Task: estimate the MACE-MPA-0 (machine-learned potential) result for CdZn₈ (space group I4/mmm).
Answer: cell volume per atom 15.9 A^3/atom

Task: estimate the GGA-PBEsol result for CoPdSn₄ (space group P4/mmm).
Answer: cell volume per atom 20.6 A^3/atom

Task: estimate the MACE-MPA-0 (machine-learned potential) result for GaAl3As2PSb (space group Pm).
Answer: cell volume per atom 24.2 A^3/atom

Task: estimate the r²SCAN+SOC result for gamma-germanium(IV) nitride.
Answer: cell volume per atom 9.9 A^3/atom

Q: What does optB88-vdW give for AlInS2 (space group R-3m)?
A: The cell volume per atom is 20.8 A^3/atom.

Q: What does GGA-PBEsol give for V₅Si (space group Cmmm) (at 1.5 gigapascals)?
A: The cell volume per atom is 12.7 A^3/atom.

Q: What does SevenNet-0 (machine-learned potential) give for zinc(II) selenide (space group P4₂/mnm)?
A: The cell volume per atom is 24.9 A^3/atom.
Experimentally, ZnSe (F-43m) has a volume of 22.55 Å³/atom (diffraction).

Q: What does PET-MAD-S 1.6 (machine-learned potential) give for Lu₂AsTe (space group R-3m)?
A: The cell volume per atom is 24.8 A^3/atom.

Task: estimate the GGA-PBEsol result for TiPtAuLi (space group I-4m2).
Answer: cell volume per atom 14.8 A^3/atom

Task: estimate the GGA-PBEsol result for Cd2Y (space group Fd-3m).
Answer: cell volume per atom 23.0 A^3/atom
In experiments on Cd2Y (P-3m1), the volume is 24.09 Å³/atom (diffraction).

Task: estimate the r²SCAN result for copper scandium oxide (space group C2/m).
Answer: cell volume per atom 12.8 A^3/atom
As measured, CuScO2 (P63/mmc) has a volume of 12.77 Å³/atom (100 K, diffraction).

Task: estimate the GGA-PBEsol result for BaAl (space group Cmcm).
Answer: cell volume per atom 35.7 A^3/atom

Q: What does HISS give for MgFeGa (space group I4mm) (remark: not the ground state; doubtful: it relaxed to a cell whose proportions differ from the given one's by over 8%)?
A: The cell volume per atom is 16.9 A^3/atom.

Q: What does BLYP give for CuHg₂GaS₄ (space group I-42m)?
A: The cell volume per atom is 24.6 A^3/atom.

Task: estimate the PET-OMat-S (machine-learned potential) result for Bi2Te5 (space group Fdd2).
Answer: cell volume per atom 39.2 A^3/atom

Task: estimate the HSEsol result for BaSrPtBr (space group P2₁/m).
Answer: cell volume per atom 31.6 A^3/atom